Computed values

formula, space group, method, result, lab value
Ni3Mg2P, R-3m, DFT (PBE), a 4.989 angstrom; c 10.85 angstrom; crystal density 5.445 g/cm^3; average nearest-neighbor distance 2.432 angstrom; minimum distance from P to its nearest neighbors 2.312 angstrom; maximum first-shell bond length around phosphorus 2.312 angstrom, "a = 4.971, c = 10.961 Å (X-ray diffraction)"
KZn4As3, P4/mmm, DFT (r2SCAN), electron band mass 0.22 m₀, -